| formula | symmetry | system | functional | remark | highest-frequency Γ mode without LO–TO splitting [cm^-1] | expt. |
|---|---|---|---|---|---|---|
| Mg2ZnO3 | C2/m | - | DFT (PBEsol) | without LO-TO splitting | 542 | - |
| AlB3P2Sb2 | Cmm2 | - | PET-OMAD-S (machine-learned potential) | without LO-TO splitting | 622 | - |
| AuAgPt2Zr8 | I4/mmm | biaxially strained by -2.4% in the (100) plane, cell otherwise fixed | r2SCAN meta-GGA | without LO-TO splitting | 248 | - |
| Ga4P3Sb | Amm2 | on the lattice of In4P3Sb | r2SCAN meta-GGA | without LO-TO splitting | 275 | - |
| BSiSbN4 | R3 | - | PET-OMat-S (machine-learned potential) | without LO-TO splitting | 1195 | - |
| Ba2As | I4/mmm | +3% biaxial strain in the (100) plane, other dimensions held | HSE03 | without LO-TO splitting | 121 | - |
| L12 Al3Zr | - | at a pressure of 3 GPa | SevenNet-0 (machine-learned potential) | without LO-TO splitting | 284 | - |
| Zn2CdTe3 | P3m1 | at a pressure of 1.5 GPa | DFT (PBEsol) | without LO-TO splitting | 194 | - |
| BaPb2O3 | Imma | - | DFT (PBEsol) | without LO-TO splitting | 519 | - |
| CaGa3Al | I4mm | - | PET-OMAD-S (machine-learned potential) | without LO-TO splitting | 339 | - |
| WSrO4 | Cmc21 | - | DFT (PBEsol) | without LO-TO splitting | 864 | WSrO4 (I41/a): highest zone-centre phonon 921 cm⁻¹ (room-temperature Raman scattering) |
| ordered Sc0.5Ga0.5N | R-3m | +1% [0001] uniaxial strain | r2SCAN meta-GGA | without LO-TO splitting | 652 | - |